Within PBEsol, In2GaAlN4 [P3m1] (+2.4% uniaxial strain along [0001], other dimensions held) (remark: doubtful: the gap is so narrow that the bands may be inverted) is found to have a reciprocal of the direction-averaged inverse hole effective mass of 0.173 mₑ. In the lab, Cs2PtI6 (Fm-3m) shows a band gap of 1.3 eV (powder, experimental gap). Within GLLB-SC, Cs2PtI6 [Fm-3m] is found to have a calculated band-gap energy of 1.14 eV.